LaGaTeO6 [P-31c] by r2SCAN meta-GGA -> calculated energy gap 4.17 eV
Ga5Ru6Ge [No. 65] by r2SCAN meta-GGA -> magnetic moment 0.00 Bohr magnetons per atom
HCl [No. 36], (110) surface plane by r2SCAN+rVV10 -> surface energy σ 0.10 J m⁻²
orthorhombic ScLaO3 by r2SCANh -> ε∞ 4.39, lowest Γ-point optical vibrational wavenumber 93 1/cm, frequency of the highest optical mode at the Γ point (LO–TO splitting included) 679 1/cm
Ge2SiSb3 [C2/m], temperature: 300 by Boltzmann equation in the hybrid HSE06+D3 (remark: relaxed again to an a axis 7% shorter than its try's) -> average κL at 300 K (HSE06, BTE) 7.55 W/m·K, HSE06 Boltzmann-transport lattice thermal conductivity κl along the poorest-conducting direction at 300 K 3.52 W/m·K, κL anisotropy (max/min) at 300 K from the HSE06 phonon BTE 3.55, mean relative phonon linewidth at 300 K (BTE, HSE06) 0.60 %, wave-like tunneling fraction of κL at 300 K from the Boltzmann transport equation with HSE06 1.00 %
ordered Cd0.8Zn0.2Te [No. 82] by r2SCAN meta-GGA -> formation energy from the elements -0.56 eV per atom
Ni4MgO8 [No. 166] by r2SCAN+U -> theoretical density 4.81 g/cc, E_compound − E_competing phases 57 meV atom⁻¹
InSi3C3N [No. 6] by r2SCAN meta-GGA -> magnetic moment 0.00 Bohr magnetons per atom
Y2Ni [Pnma] by r2SCAN meta-GGA -> volume 23.6 A^3/atom
Ge2TeSe2 [No. 9] by HSE06 hybrid DFT -> calculated smallest direct gap 1.78 eV
NaCl-type LaSb by r2SCAN+rVV10 -> volume 34.8 A^3/atom; vs experiment: volume 33.93 Å³/atom (diffraction)
Al2YGe2 [No. 164], (10-13) surface plane by r2SCAN meta-GGA -> surface energy σ 0.75 J m⁻²
GaInCuAgTe4 [No. 82] by HSE06 hybrid DFT -> calculated smallest direct gap 1.11 eV
KScS2O8 [No. 12] by AMSET (on r2SCAN's bands) -> electron mobility in the photodiode 1.4 cm² V⁻¹ s⁻¹, μh (photodiode) 1.2 cm² V⁻¹ s⁻¹
ZrPbO4 [No. 13] by r2SCAN meta-GGA -> magnetic moment 0.00 Bohr magnetons per atom
HfTa2N [P4/nmm] by r2SCAN meta-GGA -> bulk modulus 225 GPa